Crystal  Symmetry  Method  Volume dependence of the magnetic moment, ∂ln m/∂ln V  Bulk modulus B [GPa]  measured
Zr2CoAl3  P63/mmc  r2SCAN  1.13  127  -
AlB2-type CrB2  P6/mmm  r2SCAN  2.05  222  bulk modulus = 240.2 GPa (single crystal, 300 K, rectangular parallelepiped resonance)
Ag3ScF7  Cm  r2SCAN  0.01  59.8  -
La8Ni2C  C2/m  r2SCAN  3.74  21.0  -
Mn2Co4AlGe  R-3m  r2SCAN  0.47  203  -
Ba5Zn  C2/m  r2SCAN  0.35  10.1  -
Ti2CoRh2CuAl2  P-4m2  r2SCAN  1.17  183  -
PdRuO4  Cmmm  r2SCAN  0.98  236  -
Ba3Lu2O7  I4/mmm  r2SCAN  0.26  102  -
TiMoSn  I4/mmm  r2SCAN  4.96  126  -
Sr2NiReO6  I4/m  r²SCAN+U  0.00  156  -
Y2ZrAg  P4/mmm  r2SCAN  5.29  63.8  -
Ba3MnMo2O9  C2  r²SCAN+U  0.31  132  -
MnPd12Cu3  P4/mmm  r2SCAN  0.91  174  -
Y5ZrZn6  Cmmm  r2SCAN  1.61  70.6  -
GdZnGe  P63/mmc  r2SCAN  0.02  80.4  -